Calculated properties

crystal	space group	system	measured	functional	result
hexagonal perovskite NiBaO3	-	uniaxial strain ε = -1% along [0001]	-	r²SCAN	calculated Eg 1.69 eV
orthorhombic LaSi3Ge2	Imm2, #44	-	-	r²SCAN	mean Si–neighbor distance (3 nearest neighbors) 2.587 angstrom
orthorhombic Zr3Nb	Pmm2, #25	with the lattice vectors of HfZr3	-	sX-LDA	average DOS within approximately ±0.2 eV of the Fermi level 1.301 states/eV per atom; average Fermi velocity 3.745 10⁵ m/s
rhombohedral ordered In0.25Ga0.25Al0.5N	R3m, #160	-	-	PBEsol	conduction-band effective mass 0.18 mₑ
hexagonal ZnGeN2	P63/mmc, #194	-	ZnGeN2 (Pna21): volume = 11.40 Å³/atom (diffraction)	HSE06	atomic volume 13.7 Å³/atom
orthorhombic Sr3GeO	Imma, #74	-	-	PBEsol	GH 20.13 GPa; Hill-averaged Young's modulus 53.22 GPa; isotropic Poisson ratio (VRH) 0.322; speed of sound (longitudinal, polycrystalline) 4.051 km/s; shear sound speed (polycrystalline) 2.077 km/s; θD from the mean sound velocity 236.8 K
tetragonal ZnNi2Au	I-4m2, #119	-	-	MACE-MPA-0 (machine-learned potential)	GH 47.88 GPa; Hill-averaged Young's modulus 129.8 GPa; elastic tensor component C11 179.8 GPa; elastic tensor component C12 133.9 GPa; elastic tensor component C13 131.5 GPa; elastic tensor component C33 192.8 GPa
monoclinic BiSbSe2Te	P21/m, #11	pressure: 1 GPa	-	r²SCAN+D3(BJ)	atomic volume 29.2 Å³/atom
cubic SnPtZr	F-43m, #216	-	-	r²SCAN	atomic volume 21.6 Å³/atom
monoclinic Zn3Mg3GeO8	C2/m, #12	-	-	SOGGA	direction-averaged optical dielectric constant 3.896; isotropically averaged refractive index n(λ → ∞) 1.974
SnTe	P63/mmc	-	SnTe (NaCl type, Fm-3m): band gap = 0.18 eV (300 K)	r²SCAN-L	calculated Eg 0.00 eV
tetragonal MgCs2H4	I4/mmm, #139	-	MgCs2H4 (Pnma): volume = 23.59 Å³/atom (diffraction)	PBEsol	atomic volume 18.7 Å³/atom